Task: estimate the PBEsol result for rhombohedral Zn2Cd3S3Se2 (space group R3m).
Answer: formation energy -0.6 eV/atom

Task: estimate the PET-OMat-S (machine-learned potential) result for rocksalt NpP.
Answer: shear modulus (Hill average) 21.08 GPa, Young's modulus (Hill average) 57.02 GPa, elastic constant C11 198.9 GPa, elastic constant C12 -3.05 GPa, elastic constant C44 0.79 GPa and Poisson's ratio (Hill average) 0.352

Task: estimate the r2SCAN+rVV10+SOC result for trigonal RuCoAg2Al6 (space group P3m1) ((10-10) plane strained biaxially by -1.2%).
Answer: calculated band gap 0.0 eV

Task: estimate the CHGNet 0.3.0 (machine-learned potential) result for A15 V3Au (uniaxial strain ∥ [110]: +2%).
Answer: energy relative to the unstrained cell 0.856 meV/atom and uniaxial stress, positive in tension 1.090 GPa

Task: estimate the rVV10 result for orthorhombic CCl2F3I (space group Cmce) (uniaxial strain ∥ [001]: +1.2%).
Answer: volume 21 Å³/atom

Q: What does r2SCAN give for tetragonal Hg2SiSe4 (space group I-42m)?
A: The elastic Debye temperature is 160.7 K.

Q: What does PBEsol give for a sheet of Hf2S3Se?
A: The hole mass (harmonic mean over directions) is 0.205 m_e.

Task: estimate the RPA@r2SCAN result for LaAuO3 (space group Pm-3m).
Answer: formation energy -1.4 eV/atom

Q: What does HSE06 give for monoclinic Ag2VPO6 (space group C2/m) (ε_biax = +2% in the (100) plane, all other strains zero)?
A: The mean distance to the nearest neighbour is 1.713 Å, the shortest distance from V to its first shell of neighbours is 1.605 Å and the longest distance from V to its first shell of neighbours is 1.675 Å.

Q: What does SevenNet-0 (machine-learned potential) give for orthorhombic Zr5C4O (space group Immm)?
A: The formation energy is -1.3 eV/atom.

Q: What does DD-r2SCANH give for trigonal Ca2PbCl6 (space group P-31m)?
A: The calculated band gap is 6.4 eV.

Task: estimate the HSE06+D3(BJ) result for monoclinic TaTi2Se6 (space group C2/m) (ε_biax = -3.6% in the (001) plane, all other strains zero).
Answer: calculated band gap 0.0 eV

Q: What does rev-vdW-DF2 give for AsSe (space group P63/mmc) (at 4.5 GPa) (remark: doubtful)?
A: The density of states within about 0.2 eV of the Fermi level is 0.576 states/eV per atom.

Task: estimate the HSE12 result for tetragonal LiZrCoPb (space group P42/mmc).
Answer: density of states within about 0.4 eV of the Fermi level 0.328 states/eV per atom, spin polarisation near the Fermi level -19.98 % and largest spin moment on one atom 1.831 μB

Task: estimate the r2SCAN result for orthorhombic MgZnLa2In2 (space group Immm).
Answer: elastic Debye temperature 235.8 K

Q: What does r2SCAN give for a sheet of Ge2Bi2S5 (remark: doubtful)?
A: The hole mass (harmonic mean over directions) is 2.993 m_e.

Q: What does rSCAN give for rhombohedral MgAg2Mn2O6 (space group R-3)?
A: The largest spin moment on one atom is 2.881 μB.

Task: estimate the PBEsol result for orthorhombic Zr3AlSe (space group Cmcm).
Answer: density of states within about 0.2 eV of the Fermi level 0.652 states/eV per atom, shear modulus (Hill average) 52.80 GPa, Young's modulus (Hill average) 137.1 GPa, Poisson's ratio (Hill average) 0.298, longitudinal speed of sound in a polycrystal 5.516 km/s and transverse speed of sound in a polycrystal 2.958 km/s

Q: What does r2SCAN give for BaMgAgGa (space group R3m) (at 6 GPa)?
A: The density of states within about 0.2 eV of the Fermi level is 0.535 states/eV per atom and the mean Fermi velocity is 3.685 10⁵ m/s.

Task: estimate the r2SCAN result for tetragonal ZrTiPd2Cu2Al2 (space group P-4m2) (ε = +2.25% along [001], all other strain components zero).
Answer: density of states within about 0.2 eV of the Fermi level 0.442 states/eV per atom, energy relative to the unstrained cell 4.355 meV/atom and uniaxial stress, positive in tension 4.041 GPa

Q: What does SOGGA give for orthorhombic Ni3S2 (space group Cmcm)?
A: The calculated band gap is 0.0 eV.
As measured, Ni3S2 (R32) has a band gap of 0 eV (a metal, no gap).

Task: estimate the rev-vdW-DF2 result for orthorhombic MoNb2WSe8 (space group Pmm2).
Answer: density of states within about 0.4 eV of the Fermi level 0.553 states/eV per atom

Q: What does MACE-MPA-0 (machine-learned potential) give for PbHg4S3Te2 (space group I4/mmm) (remark: without LO-TO splitting)?
A: The highest zone-center phonon frequency is 214 cm-1.

Task: estimate the PBEsol result for hexagonal Y2TiLi6 (space group P6/mmm) (remark: doubtful).
Answer: net magnetic moment 0.2 μB/atom

Task: estimate the r2SCAN result for tetragonal MgSc4Co5 (space group P4/mmm) (using the MgV4Co5 cell parameters) (remark: doubtful).
Answer: density of states within about 0.2 eV of the Fermi level 0.324 states/eV per atom

Q: What does r2SCAN give for trigonal NbGeC2 (space group P3m1)?
A: The formation energy is 0.2 eV/atom.

Q: What does HSE06 give for wolframite-type NiMoO4 (space group P2/c)?
A: The volume is 11 Å³/atom.

Q: What does PBEsol give for Sc2Te3 (space group R-3c)?
A: The shear modulus (Hill average) is 24.39 GPa, the Young's modulus (Hill average) is 63.19 GPa, the elastic constant C11 is 75.98 GPa, the elastic constant C12 is 32.91 GPa, the elastic constant C13 is 40.81 GPa and the elastic constant C33 is 85.49 GPa.

Q: What does PBEsol give for W2Co3PtNi2 (space group Pmm2) (-1.5% uniaxial strain along [001])?
A: The volume is 12 Å³/atom.

Task: estimate the SevenNet-0 (machine-learned potential) result for BaLu2PdO5 (space group P4/mbm) (remark: without LO-TO splitting).
Answer: highest zone-center phonon frequency 678 cm-1

Task: estimate the optB88-vdW result for tetragonal AgFeRh4Al2 (space group P4/mmm).
Answer: density of states within about 0.2 eV of the Fermi level 0.505 states/eV per atom, spin polarisation near the Fermi level -3.71 % and largest spin moment on one atom 3.097 μB

Q: What does PET-OMAD-S (machine-learned potential) give for monoclinic Cd4ZnSTeSe3 (space group C2) (ε = +2.4% along [010], all other strain components zero)?
A: The energy relative to the unstrained cell is 3.085 meV/atom and the uniaxial stress, positive in tension is 1.504 GPa.